First-principles data

When LaSO (Cmce) is calculated with MACE-MPA-0 (machine-learned potential) (remark: without LO-TO splitting), the highest Γ-point phonon frequency is 468 cm-1. Experiment gives LaSO (Cmce) a highest zone-centre phonon of 498 cm⁻¹ (powder, Raman).
We ran DFT-PBE on the cobalt gallium boride Co21Ga2B6 (Fm-3m) and found that its formation energy per atom is -0.20 eV per atom.
When Sn2Ge3 (R-3m) (-1.6% biaxial strain in the (0001) plane) is calculated with GFN1-xTB (tight binding), the energy difference ΔE with respect to the unstrained lattice is 4.286 meV per atom and the average in-plane stress (tensile positive) is -1.573 GPa.
We ran DFT-PBEsol on the hafnium zirconium selenide Hf3ZrSe8 (Amm2) (-0.5% isotropic strain within the (001) plane) and found that its atomic volume is 22.9 A^3/atom.